DFT results

crystal; space group; theory; volume [Å³/atom]; measured
vanadyl arsenate; P4/n; r2SCAN+U; 12.3; VO(AsO4) (P21/c): volume 11.92 Å³/atom (298 K, diffraction)